Calculated properties

Crystal  Space group  Case  Theory  Remark  Result  measured
In2AlP2As  Cm, monoclinic  -  DFT-HSE06  -  calculated band gap 1.7 eV  -
B19 VPt  -  -  TM  doubtful: the average over energy may be far from the value at the Fermi level itself, and can even change the other way  density of states within about 0.2 eV of the Fermi level 0.980 states/eV per atom  -
CsRbNiO2  Cmcm, orthorhombic  -  PET-OMat-S (machine-learned potential)  -  shear modulus (Hill average) 10.20 GPa; Young's modulus (Hill average) 26.72 GPa; highest zone-centre vibration of the computed cell 761.1 cm⁻¹; energy of mixing from Cs2NiO2 and Rb2NiO2 in the I4/mmm structure 7.017 meV/atom; Poisson's ratio (Hill average) 0.310; longitudinal speed of sound in a polycrystal 3.031 km/s  -
Ba2PtH4  I4/mmm, tetragonal  -  BLYP+D3(BJ)-ATM  -  energy of formation -0.7 eV per atom  -
RuPSe  P21/c, monoclinic  at 6 GPa  DFT-PBEsol  without LO-TO splitting  top optical phonon 414 cm⁻¹  -
MgGa2GeN4  I-42m, tetragonal  -1% uniaxial strain along [001]  BEEF-vdW  -  volume 12 Å³ per atom  -
HfSSe  P3m1, trigonal  at 1 GPa  rVV10  -  volume 24 Å³ per atom  -
Ti2IrAl2  P-1  -  DFT-HSE06  -  volume 15 Å³ per atom  -
Mg2Sc3AlO8  R-3m, rhombohedral  -  DFT-PBEsol  without LO-TO splitting  top optical phonon 649 cm⁻¹  -
NaMoTl2F6  Fm-3m, cubic  +2% biaxial strain in the (111) plane, other dimensions held  DFT (LDA)  -  largest spin moment on one atom 2.524 μB  -
AgCuHgGeTe4  I-4, tetragonal  -  PET-OMat-S (machine-learned potential)  -  shear modulus (Hill average) 15.96 GPa; Young's modulus (Hill average) 42.47 GPa; elastic constant C11 55.88 GPa; elastic constant C12 35.82 GPa; elastic constant C13 35.34 GPa; elastic constant C33 52.33 GPa  -
CsFeF6  R-3m, rhombohedral  -  LDA+U  -  hole mass (harmonic mean over directions) 6.051 m_e; largest spin moment on one atom 2.640 μB  -
HgCdSn2Se4  C2/m, monoclinic  -  r²SCAN+rVV10  -  density of states within about 0.2 eV of the Fermi level 0.213 states/eV per atom  -
ScNiGe  Pnma, orthorhombic  -  DFT-PBEsol  -  energy of formation -0.9 eV per atom  -
hexagonal HfB2  -  -3% uniaxial strain along [11-20]  DFT-PBEsol  -  volume 10 Å³ per atom  unstrained HfB2 (P6/mmm): volume 9.90 Å³/atom (diffraction)
GdTaO4  P2/c, monoclinic  -  DFT-HSE06  without LO-TO splitting  top optical phonon 820 cm⁻¹  -